{"compound": "CuPt-type InGaP2", "system": "+0.5% uniaxial strain parallel to [0001]", "method": "GGA-PBEsol", "volume [Å³ per atom]": 22.8}
{"compound": "SiO2", "space_group": "P6222", "system": "+0.5% biaxial strain in the (0001) plane", "method": "non-SCC DFTB (tight binding)", "volume [Å³ per atom]": 13.1, "lab value": "unstrained SiO2 (P6222): volume 13.23 Å³/atom (diffraction)"}
{"compound": "Ni1 O1", "space_group": "Fm-3m", "system": "(110)-plane biaxial strain: -1%", "method": "GGA-PBE", "volume [Å³ per atom]": 9.3, "lab value": "unstrained Ni1 O1 (Fm-3m): volume 9.11 Å³/atom (diffraction)"}
{"compound": "Ni2 Pd1", "space_group": "Immm", "system": "spin-polarized, FM", "method": "GGA-PBE", "lattice constant a [Å]": 2.651, "lattice constant b [Å]": 3.573, "lattice constant c [Å]": 7.915, "density [g/cm³]": 9.914, "mean distance to the nearest neighbour [Å]": 2.552}
{"compound": "Pb1 S4 Si1 Zn1", "space_group": "R3m", "system": "(0001)-plane biaxial strain: -1%", "method": "PBE+D3(BJ)", "strain normal to the (0001) plane [%]": 0.400}
{"compound": "Ge4 O1 S3", "space_group": "Pm", "method": "rev-vdW-DF2", "volume [Å³ per atom]": 19.8}
{"compound": "S3 Se1 W2", "space_group": "P-3m1", "method": "HSE06@PBE", "calculated band gap [eV]": 1.09}
{"compound": "Hg1 Se1 Te1 Zn1", "space_group": "P3m1", "method": "GGA-PBE", "lowest optical phonon at the zone centre (negative if imaginary) [cm⁻¹]": 29.96}
{"compound": "TaSiCSn", "space_group": "Pmm2", "system": "-2.4% biaxial strain in the (001) plane", "method": "PET-OMat-S (machine-learned potential)", "volume [Å³ per atom]": 16.5}
{"compound": "S2 Sn1", "space_group": "I4/m", "method": "PBE+D3(BJ)", "volume [Å³ per atom]": 26.6}
{"compound": "LaAlO3", "space_group": "Imma", "system": "+2.4% biaxial strain in the (001) plane", "method": "r²SCAN", "energy relative to the unstrained cell [meV/atom]": 16.12, "mean in-plane stress, positive in tension [GPa]": 9.758}
{"compound": "Pd3Ag3Sn2", "space_group": "Pmm2", "method": "r²SCAN", "volume [Å³ per atom]": 17.3}